At the LDA level, LiAlSe2 (lithium aluminum selenide) (P-4m2) shows a calculated band gap of 1.81 eV. In experiments on LiAlSe2 (Pna21), the band gap is 3.6 eV (powder, optical band gap).

According to GW (G₀W₀@r²SCAN), Al3InP2Sb2 (Cm) (-2% biaxial strain in the (001) plane) has a calculated band gap of 1.43 eV.